DFT results

With sX-LDA, we obtain for Al₃PAsSb (Imm2) a theoretical Eg of 1.41 eV. With mTASK, we obtain for L21 TiCo₂Ge (+1% biaxial strain in the (110) plane) (remark: doubtful) a theoretical Eg of 0.00 eV. Calculations on ordered SrSe₀.₅Te₀.₅ (P4/mmm) with TASK yield a theoretical Eg of 3.37 eV. Calculations on TaGe₂ (I4/mmm) with SCAN yield a theoretical Eg of 0.00 eV. When TaGe2 (phase not stated) is measured, the band gap is 0 eV (metallic, no gap). With PBEsol, we obtain for chalcopyrite CuGaS₂ (-0.75% biaxial strain in the (001) plane) a theoretical Eg of 0.84 eV. As measured, unstrained CuGaS2 (chalcopyrite, I-42d) has a band gap of 2.43 eV. With DD-RSH-CAM, we obtain for AgP₃O₆ (P2/m) a theoretical Eg of 3.19 eV. With r2SCAN+D3(BJ), we obtain for Cd₃N₂ (P6₃/mmc) a theoretical Eg of 0.00 eV. Calculations on Hf₂TaWSi₂ (P-4m2) with HSE06 yield a theoretical Eg of 0.00 eV. Calculations on TiNb₄AlC₂ (P-6m2) with TM yield a theoretical Eg of 0.00 eV. With r2SCAN+SOC, we obtain for HfIr (Cmmm) a theoretical Eg of 0.00 eV. With r2SCAN, we obtain for Sr₆S₅Se (C2/m) (+2.25% biaxial strain in the (001) plane, other dimensions held) a theoretical Eg of 2.88 eV. With TASK, we obtain for LiRhS₂ (P-3m1) (+3% shear strain between [0001] and [1-100]) a theoretical Eg of 1.19 eV. Calculations on Cs₂NaRhF₆ (Fm-3m) (+3% biaxial strain in the (001) plane) with MN15-L yield a theoretical Eg of 2.71 eV. Calculations on GdScO₂ (R-3m) (on the lattice of LuScO2) with HSE06 yield a theoretical Eg of 0.00 eV. With HSE06, we obtain for PtPd₃ (P-6m2) a theoretical Eg of 0.00 eV. Calculations on TaIn (P2₁3) with HSE06 yield a theoretical Eg of 0.00 eV. Calculations on Ba2Al3Ag (R-3m) with HSE06 yield a theoretical Eg of 0.00 eV. Calculations on Zr2SnPtS8 (P3m1) (on the lattice of Ti2SnPtS8) with LDA yield a theoretical Eg of 0.25 eV. Calculations on Mg₂ZnS₃ (P6₃/mcm) (on the lattice of Mg2ZnSe3) with HSEsol yield a theoretical Eg of 2.94 eV. With PBEsol+DMFT, we obtain for CoRh₂Pt (I-4m2) a theoretical Eg of 0.00 eV. Calculations on ZnCdSn₂P₃Sb (P1) (on the lattice of MgZnSn2P3Sb) with HSE06 yield a theoretical Eg of 0.95 eV. Calculations on CuBC4N4 (P-43m) (+1.2% biaxial strain in the (111) plane) with N12 yield a theoretical Eg of 3.41 eV. With vdW-DF-cx, we obtain for Th3Te3H3IBr2 (Cm) a theoretical Eg of 1.87 eV. Calculations on ZrVSn (I4/mmm) with PBEsol+DMFT yield a theoretical Eg of 0.00 eV.